Task: estimate the rSCAN result for Re3Se4Te2 [No. 156] (at p = 3 GPa).
Answer: calculated electronic band gap 0.00 eV

Q: What does LDA give for C14H12O8S4 [P-1] (at 3 GPa)?
A: The calculated electronic band gap is 0.63 eV.

Q: What does PBEsol+D3(BJ) give for phosphoric anhydride [No. 194]?
A: The calculated electronic band gap is 1.63 eV.
Measurements on P2O5 (amorphous) find an optical gap of 8.6 eV (UV absorption edge).

Task: estimate the HSE06+D3(BJ) result for NbW3S4Se4 [No. 44] (+1% uniaxial deformation along [001]).
Answer: calculated electronic band gap 0.00 eV

Task: estimate the PBEsol+DMFT result for MoPtCo6 [No. 123].
Answer: calculated electronic band gap 0.00 eV

Q: What does MS-PBEl give for Sc2FeAl4Ga2 [I4/mmm]?
A: The calculated electronic band gap is 0.00 eV.

Q: What does B1WC give for RuAgF6 [No. 163] (at p = 5 GPa)?
A: The calculated electronic band gap is 1.95 eV.

Q: What does HISS give for C16H24Cl2N2O4 [P-1] (+1% biaxial strain in the (001) plane)?
A: The calculated electronic band gap is 2.96 eV.

Task: estimate the r²SCAN result for coesite (silicon(IV) oxide) (under biaxial strain of +2% in the (100) plane).
Answer: calculated electronic band gap 6.33 eV
In experiments on unstrained SiO2 (amorphous), the band gap is 9.1 eV.

Q: What does LAK give for hafnium(III) nitride [No. 194]?
A: The calculated electronic band gap is 0.00 eV.
Experiment gives HfN (Fm-3m) a band gap of 0 eV (a metal, no gap).

Q: What does PBEsol give for TaAlN [No. 129]?
A: The calculated electronic band gap is 0.00 eV.

Task: estimate the HSE06 result for sodium carbodiimide [No. 12] ((001) biaxial strain, ε_∥ = +2%, ε_⊥ = 0).
Answer: calculated electronic band gap 4.06 eV

Q: What does TASK give for In5As3S3 [Pmm2] (+3.6% biaxial strain in the (010) plane)?
A: The calculated electronic band gap is 1.21 eV.

Task: estimate the LC-ωPBE result for arsenic(V) chloride [No. 14] (fixed SbCl5 cell).
Answer: calculated electronic band gap 8.16 eV

Q: What does rev-vdW-DF2 give for C4N4O4Sn [P21/c]?
A: The calculated electronic band gap is 4.00 eV.

Task: estimate the r2SCAN0 result for Ba4SnGe3O12 [No. 1].
Answer: calculated electronic band gap 5.74 eV

Task: estimate the HSE06 result for TiSn2O6 [P-31m].
Answer: calculated electronic band gap 3.90 eV

Q: What does v2-sregTM give for Ti2Pd7 [No. 12] (fixed Ti2Ni7 cell)?
A: The calculated electronic band gap is 0.00 eV.

Q: What does mBEEF give for Cd3Zn2Se3Te2 [No. 160] (at p = 4 GPa)?
A: The calculated electronic band gap is 0.00 eV.

Task: estimate the PBEsol result for Cd3ZnS3Te [No. 156] (-2% uniaxial deformation along [11-20]).
Answer: calculated electronic band gap 0.00 eV

Q: What does WC give for titanite-type CaGe2O5 [No. 15] (sheared by +1.8% between the [100] and [010] axes)?
A: The calculated electronic band gap is 2.63 eV.

Task: estimate the r²SCAN result for Sc2Zn [No. 139] (fixed Sc2Ag cell).
Answer: calculated electronic band gap 0.00 eV

Q: What does vdW-DF-cx give for WMoSi3C5 [No. 160] ((0001) biaxial strain, ε_∥ = -4.5%, ε_⊥ = 0)?
A: The calculated electronic band gap is 0.00 eV.

Task: estimate the OFR2 result for TaPt2 [No. 227].
Answer: calculated electronic band gap 0.00 eV

Task: estimate the rSCAN result for TiTaNbCo [No. 216] (fixed TiTaMoCo cell).
Answer: calculated electronic band gap 0.00 eV

Q: What does HSE06 give for HfTa2Rh3Zn6 [No. 35]?
A: The calculated electronic band gap is 0.00 eV.

Q: What does PBEsol+DMFT give for FePdAs [No. 129]?
A: The calculated electronic band gap is 0.00 eV.

Task: estimate the PBEsol result for Ba2CdF6 [No. 139].
Answer: calculated electronic band gap 3.99 eV

Task: estimate the HSE06 result for silver gallium disulfide [No. 156] (-3% uniaxial deformation along [11-20]).
Answer: calculated electronic band gap 1.64 eV
In the lab, unstrained AgGaS2 (chalcopyrite, I-42d) shows a band gap of 2.75 eV.

Task: estimate the PBE0 result for arsenious sulfide [No. 62].
Answer: calculated electronic band gap 2.55 eV
Measurements on As2S3 (amorphous) find an optical gap of 2.4 eV (Tauc gap, bulk glass, approximate).

Q: What does r²SCAN give for Ru2Co11NiZn2 [No. 139]?
A: The calculated electronic band gap is 0.00 eV.

Q: What does HSE06+D3 give for β-oxygen (O) (at p = 1 GPa) (remark: doubtful: the pseudopotential, basis or grid may have caused an error)?
A: The calculated electronic band gap is 3.96 eV.